First-principles data

We ran GGA-PBEsol on HfZrV4N6 (No. 12) and found that its density is 8.002 g cm⁻³, its average nearest-neighbour interatomic distance is 2.031 Å, its a-axis lattice constant is 9.589 Å, its unit-cell parameter b is 4.253 Å, its length of lattice vector c is 5.979 Å and its β (conventional cell) is 108.4 degrees.
We ran GGA-PBE on Hg4SSe2Te (No. 156) and found that its density is 7.417 g cm⁻³, its average nearest-neighbour interatomic distance is 2.694 Å, its a-axis lattice constant is 4.454 Å, its length of lattice vector c is 14.59 Å and its mean bond length between the Hg site and its 4 nearest neighbours is 2.733 Å.
When tetragonal perovskite SrSnO3 is calculated with r²SCAN, the density is 6.342 g cm⁻³, the average nearest-neighbour interatomic distance is 2.165 Å, the a-axis lattice constant is 5.685 Å, the length of lattice vector c is 8.240 Å and the shortest interatomic distance involving Sn is 2.053 Å. In experiments on SrSnO3 (orthorhombic, Pnma), the density is 6.56 g/cm³ (powder, X-ray density).
When RbCuO (No. 139) is calculated with GGA-PBEsol, the density is 4.263 g cm⁻³, the average nearest-neighbour interatomic distance is 2.155 Å, the a-axis lattice constant is 9.423 Å, the length of lattice vector c is 5.791 Å and the mean bond length between the Rb site and its 4 nearest neighbours is 2.866 Å. Experiment gives it a = 9.541, c = 5.812 Å (diffraction).
When Hf2ZrMoN4 (No. 25) is calculated with GGA-PBE, the density is 10.84 g cm⁻³, the average nearest-neighbour interatomic distance is 2.207 Å, the a-axis lattice constant is 3.194 Å, the unit-cell parameter b is 4.508 Å, the length of lattice vector c is 6.384 Å and the mean bond length between the Mo site and its 6 nearest neighbours is 2.289 Å.
We ran GGA-PBE on B2 WMo and found that its density is 14.54 g cm⁻³, its average nearest-neighbour interatomic distance is 2.748 Å, its a-axis lattice constant is 3.173 Å and its shortest interatomic distance involving W is 2.748 Å.
We ran r²SCAN on beta-MgH2 (No. 205) and found that its density is 1.594 g cm⁻³, its average nearest-neighbour interatomic distance is 1.956 Å, its a-axis lattice constant is 4.787 Å and its shortest interatomic distance involving Mg is 1.956 Å. When MgH2 (P42/mnm) is measured, the density is 1.38 g/cm³.
When BiSeCl (No. 62) (at 4.5 GPa) is calculated with GGA-PBE, the density is 6.830 g cm⁻³, the average nearest-neighbour interatomic distance is 2.836 Å, the shortest Bi nearest-neighbour distance is 2.790 Å, the first-shell Bi bond distance (max.) is 3.030 Å and the ΔV/V is -24.78 %.